Calculations on an O atom (bonded to 1 Ga and 2 Zn; 3.28 Å from the defect) at an O vacancy holding two H (charge 0; as two H on metals; the missing O was bonded to 2 Ga and 1 Zn; nearest metals Ga at 1.8 Å, Zn at 2.0 Å, Zn at 2.5 Å, Zn at 2.6 Å and Zn at 3.5 Å) in amorphous gallium zinc oxide with an atomic Ga:Zn ratio of 1:2 with r²SCAN (remark: not checked against measurements; a learned potential made the glass; includes a lasting rearrangement of the glass; with the core hole its sign may differ) yield an initial-state O 1s core-level shift (CLS) from the mean O binding energy in the defect-free film of -0.27 eV and an initial-state chemical shift of the O 1s XPS binding energy from the same atom's defect-free value of -0.09 eV. Calculations on the removal of one surface atom as SiF(g) on monolayer H-terminated Si(111) (one H per top Si atom) after adsorbing 0.9 HF molecules per nm² (1.15 nm² supercell) with HSE06//r²SCAN+rVV10 (remark: not checked against measurements; a rebuilt layer, which a real surface needn't reach; an upper bound) yield a lowest removal energy found among the sites, with any ligands supplied by the surface of 6.28 eV. With ωB97X-D3(BJ), we obtain for gaseous YBr3 (name: yttrium tribromide) a ZPVE of 0.060 eV. Calculations on the protonolysis reaction Rh(CH2CHCH2)3(g) + HCOOH(g) → Rh(CH2CHCH2)2(HCOO)(g) + CH3CHCH2(g) with transition-state theory with Eckart tunneling on PW6B95-D3(BJ)//ωB97X-D3(BJ) (remark: the same calculation in ωB97M-V missed its lab check on rates; part of the path wasn't followed, so the barrier may be higher) yield a log₁₀[k∞(100 °C)/(cm³ molec⁻¹ s⁻¹)] of -22.6, a log₁₀[k∞(200 °C)/(cm³ molec⁻¹ s⁻¹)] of -21.1, a log₁₀[k∞(300 °C)/(cm³ molec⁻¹ s⁻¹)] of -20.1 and a log₁₀[k∞(400 °C)/(cm³ molec⁻¹ s⁻¹)] of -19.3. Calculations on atomic N adsorbed on α-cristobalite SiO2(101) with 4.9 F per nm² (coverage of 0.61 nm⁻²) with r²SCAN+rVV10 (remark: at best metastable, as a reacted form is lower in r2SCAN+rVV10; a bond of the surface opens) yield an E_def(surface) of 4.26 eV, an adsorbate-surface interaction energy relative to the deformed fragments of -4.46 eV, a ΔEc,nl on adsorption (nonlocal dispersion term) of -0.10 eV, a change in zero-point energy upon adsorption of 0.11 eV and a highest adsorbate harmonic frequency of 1075 cm⁻¹. With r²SCAN, we obtain for a silicon interstitial in zinc-blende AlP (remark: this charge state isn't settled) a nearest-neighbor Si-P distance (charge state +3) of 2.26 Å, a nearest-neighbor Si-Al distance (charge state +2) of 2.54 Å, a nearest-neighbor Si-P distance (charge state +1) of 2.26 Å and a nearest-neighbor Si-P distance (charge state 0) of 2.27 Å. With rev-vdW-DF2, we obtain for the reaction MoH2Cp2* → MoH2(Cp)* + (Cp)* on Mo(110) precovered with 4.6 H per nm² (supercell area of 1.75 nm²) a stretched Mo-C bond length in the TS geometry (bond breaking) of 2.94 Å, a transition-state imaginary-mode wavenumber with immobile slab atoms, sign dropped of 101 cm⁻¹, a net Bader charge on the adsorbate in the activated complex of -1.45 e and a ΔZPE‡ (forward) of 0.00 eV. With r²SCAN, we obtain for the N-for-O substitution in amorphous Ga-Zn oxide with 5 Ga to every 1 Zn (O site, pre-defect bonds to Ga of 1.83/1.84/1.92 Å, EF = EC, vs. ½N2 and ½O2) (remark: a learned potential made the glass; not checked against measurements, and a related check on crystals missed; a single hole may be bound too weakly; one site in one model) a formation energy in charge state 0 of 4.68 eV. Calculations on P on Al's site in alpha-Al2O3 in R-3c (neutral, 1e20 defects/cm³) with HSE06 (partly with r²SCAN force constants) + T-matrix and Boltzmann transport (remark: the same calculation in r2SCAN missed its lab check) yield a mode-averaged phonon-defect scattering rate at 2 THz with only the interatomic force constants (IFCs) perturbed of 0.56 ns⁻¹, a mode-averaged phonon-defect scattering rate at 3 THz with only the interatomic force constants (IFCs) perturbed of 3.3 ns⁻¹, a mode-averaged phonon-defect scattering rate at 4 THz with only the interatomic force constants (IFCs) perturbed of 14 ns⁻¹, a mode-averaged phonon-defect scattering rate at 6 THz with only the interatomic force constants (IFCs) perturbed of 160 ns⁻¹, a mode-averaged phonon-defect scattering rate at 8 THz with only the interatomic force constants (IFCs) perturbed of 160 ns⁻¹ and a mode-averaged phonon-defect scattering rate at 12 THz with only the interatomic force constants (IFCs) perturbed of 150 ns⁻¹. Calculations on the antiphase domain boundary on (112) in RuAl in Pm-3m (1/2[11-1] shift, after a sideways translation away from the ideal geometry) with r²SCAN (remark: this method missed its lab check) yield a planar fault energy of 942 mJ/m². Calculations on interstitial O near the interface of SiO2 on Si(001) under 1.5% biaxial compression (6.0 Å into the amorphous SiO2 from interface 1, bonded to 2 Si at charge 0, bonded to 2 Si at charge -2, Fermi level at the VBM of Si, against O2 molecules) with r²SCAN (remark: one site in one model; probably a metastable form; the defect moves or rebonds away from this site; not converged with the cell's size; its depth differs with its charge; not checked against measurements) yield a defect formation energy in charge state -2 of -0.97 eV. With r²SCAN-D4//ωB97X-D3(BJ), we obtain for the gas-phase dissociative electron attachment e⁻ + GaMe3(C2H4) → GaMe2(C2H4)⁻ + CH3 (remark: not checked against measurements) a thermodynamic threshold energy at 0 K of 1.45 eV. Calculations on gaseous Os(PF3)4 with ωB97M(2)//PBE0-D3(BJ) yield a ΔEST (ET − ES) of 43.7 kJ mol⁻¹. With harmonic transition-state theory on rev-vdW-DF2, we obtain for bond cleavage in Ta(NH3)F5* yielding Ta(NH3)F4* + F* on ε-TaN(10-11) terminated by N atoms (remark: this method missed its lab check on barriers) a base-10 logarithm of the forward reaction rate constant in s⁻¹ at 200 °C of 10.2, a base-10 logarithm of the forward reaction rate constant in s⁻¹ at 300 °C of 10.6, a base-10 logarithm of the forward reaction rate constant in s⁻¹ at 400 °C of 11.0 and a log10 of the reverse reaction rate per site in s⁻¹ at unit coverages and 300 °C of 1.2. Calculations on the dipolar dissociation (DD) channel e⁻ + TiCl2I → Cl⁻ + [TiClI]⁺ + e⁻ (gas phase) with ωB97M-V//ωB97X-D3(BJ) (remark: not checked against measurements) yield a thermodynamic threshold energy at 0 K of 8.79 eV. Calculations on the N_O defect in a-In-Ga-Zn-O with a cation ratio of In:Ga:Zn = 2:1:3 (oxygen position formerly bound to one zinc atom at 2.16 Å and three indium atoms at 2.05, 2.28 and 2.29 Å) with HSE (remark: a learned potential made the glass; not checked against measurements, and a related check on crystals missed; the RPA puts such levels lower in energy; one site in one model) yield a transition level (+1/-1) below Ec of 0.49 eV. Calculations on an O atom (neighbours Ga at 1.86 Å (which has 4 O), Ga at 1.95 Å (4 O), In at 2.05 Å (5 O)) in amorphous InGaZnO4 with a low mass density of 4.75 g cm⁻³ (quenched sample no. 1, free of defects, convolved with a 1 eV broadening function, energies calibrated on the observed peak of ZnO) with LAK with a full core hole on r²SCAN geometries (remark: such values missed their lab check; a learned potential made the glass) yield an O K-edge absorption threshold (taken at a cross-section of 0.25 Mb) of 531.94 eV, a spectral centroid Ec of the oxygen K-edge absorption in the range 528 to 548 eV of 538.51 eV, an O K-edge XAS peak position (1st of 2 peaks) of 534.3 eV and an energy of the 2nd of 2 peaks in the O K-edge XANES of 538.2 eV. Calculations on O atoms randomly occupying interstitial sites in Ni2Si in Pnma (6.2 for every 100 atomic sites of the perfect crystal) with GGA-PBEsol yield a shortest O–O distance of 3.18 Å, a smallest separation between any oxygen atom and its nearest silicon neighbour of 1.74 Å, a smallest separation between any oxygen atom and its nearest nickel neighbour of 1.97 Å, a shortest Si–Si distance of 2.83 Å, a smallest separation between any silicon atom and its nearest nickel neighbour of 2.15 Å and a shortest Ni–Ni distance of 2.39 Å. With transition-state theory on r²SCAN+rVV10, we obtain for tricarbonyl(trimethylenemethane)ruthenium adsorbed on a full inhibitor layer of aniline (bound by aniline + OH* → C6H6N* + H2O; 2.7 per nm²), less one molecule per cell, on OH-terminated amorphous TiO2 (4.1 OH nm⁻²) (surface cell area 1.46 nm²) (remark: not checked against measurements; one patch of a glass that a learned potential made; with estimated vibrations) a kB T² d ln k_des/dT for molecular desorption at 250 °C of 0.66 eV, a log10(A_des / s⁻¹) for molecular desorption at 250 °C of 17.6, a log10(k_des/s⁻¹) for molecular desorption at 150 °C of 9.7, a log10(k_des/s⁻¹) for molecular desorption at 250 °C of 11.2 and a log10(k_des/s⁻¹) for molecular desorption at 350 °C of 12.2. Experimentally, LaRu3Si2 (P6/mmm) has a = 5.676, c = 3.558 Å (powder XRD at room temperature). With r²SCAN, we obtain for LaRu3Si2 in P6/mmm a lattice constant a of 5.939 Å and a lattice parameter c of 3.275 Å. With r²SCAN, we obtain for a vacancy of Mg next to a vacancy of O in MgO in Fm-3m (charge -2, atom: Mg with 5 O at 2.13 Å, 2.1 Å from the defect) (remark: leaves out electrons in basins with no nucleus) a ground-state partial charge on magnesium from Bader analysis of 1.61 e and a Δq_Bader(Mg) relative to the pristine bulk of -0.06 e. With PBEsol (partly with r²SCAN force constants) + T-matrix and Boltzmann transport, we obtain for a substitutional arsenic impurity at the tin site in rutile SnO2 in P42/mnm (charge state +1, free-carrier scattering neglected, defect concentration 1 × 10²⁰ cm⁻³, directionally averaged) (remark: the same calculation in r2SCAN missed its lab check on dopants that give free carriers; the defect's scattering is probably a little low) a loss of lattice thermal conductivity (LTC) at room temperature of 14 % and an excess thermal resistivity at room temperature of 4.3 m K/kW. Calculations on the reaction 2 Sb (top layer) → Sb2(g) + a dimer vacancy (desorption of a group V dimer) at the two atoms of one dimer (bare Sb and bare Sb) on adsorbate-free Si(001)-(2×1) strained biaxially by +3.0% in the surface plane (2.51 nm² supercell) with HSE06-D3(BJ)//r²SCAN+rVV10 (remark: not checked against measurements) yield a net reaction energy to the desorbed, separated products of 6.39 eV. Calculations on Ru_Al at the ISF on the (111) plane in Al in Fm-3m with r²SCAN (VASP) yield a Bader charge of Ru at the site nearest the fault plane of -3.2 e, a d_min(Ru–Al) at the site closest to the fault plane of 2.725 Å, a distance of the Ru atom from its nominal position when occupying the site nearest the fault plane of 0.02 Å, a Bader charge of Ru far from the fault of -3.3 e, a shortest Ru–Al bond length far from the fault of 2.745 Å and an off-center displacement of Ru far from the fault of 0.00 Å.